First-principles data

ordered Mg0.5Zn0.5Se, thin film exposing the (11-20) face, ~10 Å thick, outermost Se replaced by Te
functional: PBE
ionisation energy: 5.67 eV

M'-type yttrium tantalate(010) slab, thickness t = 5.5 Å
functional: PBE
ionisation energy: 7.63 eV

Ge1 O4 Ti1(100) slab (Pmn21, #31), thickness t = 4.4 Å
functional: PBE
ionisation energy: 6.60 eV

hexagonal zinc telluride(11-20) slab (P63mc, #186), thickness t = 4.4 Å
functional: PBE
ionisation energy: 5.63 eV
measured: ZnTe (phase not stated): ionisation energy 5.76 eV (photothreshold)

CuPt-ordered GaP0.5As0.5(11-20) slab, thickness t = 5.9 Å
functional: PBE
ionisation energy: 5.17 eV

4H-tin disulfide (P63mc, #186), two-dimensional structure, 3-layer-thick film
functional: PBE+D3
ionisation energy: 6.65 eV
measured: SnS2 (P-3m1): ionisation energy 6.44 eV (single crystal, 300 K, slight surface contamination, possible band bending, XPS)

Ba1 S2 Sn1(010) slab (P21/c, #14), thickness t = 6.2 Å
functional: r2SCAN
ionisation energy: 4.11 eV

zincite (zinc oxide), (10-10) surface plane, thickness t = 8.5 Å
functional: PBE+D4
ionisation energy: 5.81 eV
measured: ionisation energy 7.82 eV ((10-10) face)

hexagonal germanium dioxide(0001) slab, thickness t = 11.2 Å
functional: PBE
ionisation energy: 8.23 eV

H4 K2 Pt1(100) slab (I4/mmm, #139), thickness t = 14.2 Å
functional: LDA
ionisation energy: 4.96 eV

Ga1 In2 S1 Se2, two-dimensional structure
functional: PBE
remark: doubtful
ionisation energy: 5.94 eV

ordered In0.5Al0.5P(110) slab (Pmc21, #26), thickness t = 10.4 Å
functional: PBEsol
ionisation energy: 5.45 eV

Ca1 Pb1 Te2, thin film exposing the (11-20) face, parent-cubic {110} orientation, thickness of about 9 Å, with replacement of the outermost tellurium by sulfur
functional: PBEsol
ionisation energy: 4.59 eV

Mo1 S1 Te1 (P3m1, #156), two-dimensional structure, 1 ML
functional: r²SCAN+rVV10
remark: doubtful
ionisation energy: 6.13 eV

MgZnO2 (R-3m), (10-10) surface, 5.2 Å film
functional: PBEsol
ionisation energy: 4.08 eV

Al1 Ga1 O3(0001) slab (R-3, #148), thickness t = 13.4 Å
functional: WC
ionisation energy: 6.62 eV

Sb2S3 (C2/m), sheet, 3 layers
functional: PBEsol+D3(BJ)
remark: doubtful
ionisation energy: 5.64 eV

rock-salt PbSe (Fm-3m), (001) surface, 9.3 Å film
functional: optB88-vdW
ionisation energy: 4.74 eV

SrCl2 (strontium chloride), thin film exposing the (010) face, ~13 Å thick, outermost Cl replaced by F
functional: revPBE+D3(BJ)
ionisation energy: 6.34 eV

Al1 B1 N2(010) slab (Cm, #8), thickness t = 5.4 Å
functional: LDA
ionisation energy: 5.35 eV

Cl4 H2 Mg3, thin film exposing the (100) face, around 7 Å in thickness, indices relative to the ordered structure's axes, outermost Cl exchanged for F
functional: PBEsol
ionisation energy: 6.64 eV

2H ε-gallium selenide, two-dimensional structure, 2-layer-thick film
functional: PBE+D3(BJ)
ionisation energy: 5.43 eV
measured: GaSe (P-6m2): ionisation energy 5.4 eV (ultraviolet photoemission in ultrahigh vacuum)

α-gallium germanium telluride, two-dimensional structure, 2-layer-thick film
functional: HSE06
ionisation energy: 4.96 eV

zinc-blende aluminum arsenide(110) slab (F-43m, #216), thickness t = 4.0 Å
functional: HSE06
ionisation energy: 6.17 eV
measured: AlAs (F-43m): ionisation energy 6 eV

K2Se3 (potassium triselenide) (Cmc21, #36), (110) surface plane, thickness t = 6.0 Å
functional: HSE06@PBE
ionisation energy: 4.76 eV

SnPtS2TeSe, sheet
functional: rev-vdW-DF2
ionisation energy: 5.09 eV

SnGeO4 (Cmmm), (010) surface, 10.0 Å film
functional: PBE
ionisation energy: 7.16 eV

As1 Ga3 Sb2(010) slab (Imm2, #44), thickness t = 6.4 Å
functional: PBEsol+D3(BJ)
ionisation energy: 4.76 eV

ordered GeS0.4Te0.6(010) slab (Cm, #8), thickness t = 6.0 Å
functional: PBE
ionisation energy: 4.66 eV

GeTe (germanium telluride), two-dimensional structure
functional: r2SCAN
ionisation energy: 4.27 eV

Ca1 Hf1 O2 Te1(100) slab (I4mm, #107), thickness t = 3.8 Å
functional: PBE
ionisation energy: 4.33 eV

HfSiC2 (P63mc), (11-20) surface, 6.7 Å film
functional: PBEsol
ionisation energy: 3.88 eV